formula  symmetry  system  theory  remark  result  measured
orthorhombic CsGdCdSe3  Cmcm, No. 63  -  r2SCANh  -  theoretical band gap E_g 3.23 eV  band gap 2.54 eV (single crystal, (001) face)
LaCoGe3  I4mm  -  MS2  -  spin moment at the Co site 0.00 μB  -
hexagonal LaOs2  P6_3/mmc, No. 194  -  optB86b-vdW  -  V/N 19.0 Å³/atom  LaOs2 (Fd-3m): volume 19.29 Å³/atom (diffraction)
diaspore (AlO(OH))  -  -  vdW-DF2  -  lattice constant a 9.639 Å; lattice constant b 2.911 Å; cell length c 4.524 Å  a = 9.421, b = 2.845, c = 4.401 Å (diffraction, on the paper's own axes)
CsSmCdSe3  Cmcm  -  B3LYP  4f levels left out  theoretical band gap E_g 3.21 eV  band gap 2.45 eV (single crystal, (001) face)
monoclinic GaBr3  P2_1/c, No. 14  -  GGA-PBE  -  formation energy -0.83 eV per atom  GaBr3 (phase not stated): formation enthalpy -92.4 kcal/mol (298 K)
B2 LaMg  Pm-3m  -  PET-MAD (a learned potential that was trained on r2SCAN), at its own relaxed structure and not DFT's  -  V/N 31.6 Å³/atom  volume 31.17 Å³/atom (diffraction)
EuO  Fm-3m  -  r2SCANh  -  shear modulus (isotropic average) 64.2 GPa; tensile modulus (isotropic) 159 GPa; isotropic Poisson's ratio 0.239; C11 208 GPa; C12 48.0 GPa; C13 48.0 GPa  C11 192 GPa (78 K), C12 42 GPa (ultrasonic velocity)
ErSi  Cmcm  on the r2SCAN structure  RPA  -  formation energy -0.85 eV per atom  -
cubic HgCr2Se4  Fd-3m, No. 227  -  HSEsol  -  V/N 21.9 Å³/atom  -
hexagonal NbAu2  P6/mmm, No. 191  -  rev-vdW-DF2  -  formation energy -0.17 eV per atom  -
spinel CdCr2Se4  Fd-3m, No. 227  using the r²SCAN-relaxed structure  r2SCAN with independent particles and r2SCAN's gap  at long wavelengths  refractive index 3.17; birefringence Δn 0.000  refractive index 3.02 (spinel, 298 K)
weissbergite (TlSbS2)  -  -  OFR2  -  lattice constant a 6.139 Å; lattice constant b 6.306 Å; cell length c 11.739 Å; lattice angle α 101.46 °; β 97.11 °; γ 104.14 °  a = 6.123, b = 6.293, c = 11.838 Å (on the paper's own axes)
L10 NbIr  -  -  AM05  -  V/N 15.5 Å³/atom  volume 15.67 Å³/atom (diffraction)
tetragonal LiGdF4  I4_1/a, No. 88  -  GGA-PBE  -  shear modulus (isotropic average) 30.4 GPa; tensile modulus (isotropic) 80.3 GPa; isotropic Poisson's ratio 0.320; C11 108 GPa; C12 48.8 GPa; C13 55.8 GPa  -
orthorhombic Eu3In2P4  Pnnm, No. 58  -  RPBE  -  V/N 26.4 Å³/atom  volume 25.59 Å³/atom (90 K, diffraction)
goslarite (ZnSO4·7H2O)  -  -  optB86b-vdW  -  bulk elastic modulus 29 GPa  -
helvite (Be3Mn4Si3O12S)  -  -  vdW-DF2  -  bulk elastic modulus 108 GPa  bulk modulus 111 GPa (helvite, single crystal, single-crystal compression)
half-Heusler TiCoSb  F-43m  -  r2SCAN+rVV10  -  lattice constant a 5.836 Å  a = 5.872 Å (MgAgAs type (half-Heusler))
cubic Laves phase TmPt2  -  -  revPBE  4f moments left out  net magnetization 0.00 μ_B/atom  -
fluorite CdF2  Fm-3m, No. 225  -  r2SCAN0  -  frequency of the q = 0 transverse optical mode 227 cm⁻¹  zone-centre TO phonon 209 cm⁻¹ (fluorite, 298 K)
zabuyelite (Li2CO3)  -  -  vdW-DF2  -  V/N 10.1 Å³/atom  volume 9.88 Å³/atom (diffraction)
omega-WB2  -  -  GGA-PBE  -  lattice constant a 3.017 Å; cell length c 14.060 Å  a = 2.983, c = 13.879 Å (hexagonal)
half-Heusler HfCoSb  -  -  vdW-DF2  -  formation energy -0.51 eV per atom  -